Computed values

HfRuPdGa in No. 119 / OFR2 (remark: doubtful: it includes the strain energy of another functional's geometry) / ΔE_f -0.67 eV atom⁻¹
FePt8, (100) film, about 8 Å thick ({110} on the underlying cubic axes), with Cu for the outermost Pt / DFT (r2SCAN) / WF 4.66 eV
Ta5Ni8 (10-11) in No. 166, 4.1 Å thick / vdW-DF3-opt2 / WF 4.87 eV
Zr3Se4Te2, point defect S_Te in a sheet, with 10% sulfur / hybrid DFT (HSE06) / separation of the outermost nuclei along the surface normal 3.766 Å / average bond length at the dopant site (3 nearest neighbors) 2.558 Å / relative change in area per atom -0.569 %
Au2Cu3 in Immm, (110) surface, 8.6 Å film / hybrid DFT (HSE06) / WF 4.82 eV
hexagonal LaBr3 in P63/m, Se substituting for Br, 1 in 18 / GW (G0W0 from r2SCAN) / calculated largest energy gap near the Fermi level 2.983 eV / calculated highest occupied to lowest unoccupied eigenvalue gap 2.175 eV [experimental value: undoped LaBr3 (P63/m): optical gap = 5.4 eV (10 K, synchrotron luminescence excitation spectra)]
CdHg3Te4 (11-20) in No. 160, 11.5 Å thick / hybrid DFT (HSE06) / E_vac − E_CBM 4.19 eV
MgBiO3 (11-20) in No. 148, 11.1 Å thick / HISS+SOC (remark: doubtful: it includes the strain energy of another functional's geometry) / γ_surf 0.72 J/m^2
scheelite-type CaMoO4 in No. 88 / DFT-PBEsol / a-axis length 5.205 Å / unit-cell parameter c 11.30 Å [experimental value: a = 5.226, c = 11.43 Å (scheelite, 298 K, X-ray diffraction)]
RhBr3 in No. 12, two-dimensional crystal, layer number N = 1 / DFT (r2SCAN) / E_vac − E_CBM 4.55 eV
Mg3S2Se in Cc, neutral Mg vacancy (site 3 of 3), 48-atom cell / WC / calculated largest energy gap near the Fermi level 2.482 eV / calculated highest occupied to lowest unoccupied eigenvalue gap 0.119 eV
K2NaInAs2 in C2/c, Ge substituting for As, 1 in 8 / DFT (LDA) / total spin magnetic moment of the cell 0.998 μB / largest local magnetic moment (spin contribution) 0.488 μB